Computed values

Q: What does PBEsol give for a (001) surface slab of HfO2 (thickness ≈ 10 Å, S substituted for the outermost O)?
A: The CBM depth below vacuum is 4.25 eV.

Task: estimate the SCAN result for a 2D sheet of alpha-GeSe (space group Pnma, no. 62) (1-layer slab).
Answer: CBM depth below vacuum 3.39 eV
Measurements on GeSe (Pnma) find an electron affinity of 4.27 eV (ionisation energy less the band gap).

Task: estimate the PBE+D3(BJ) result for a 2D sheet of Cu2WS2Se2 (space group Cmm2, no. 35) (1-layer slab) (remark: doubtful).
Answer: CBM depth below vacuum 4.12 eV

Task: estimate the LDA result for the (010) surface plane of Cd2SnO4 (space group Pbam, no. 55) (10.0 Å thick film).
Answer: CBM depth below vacuum 5.71 eV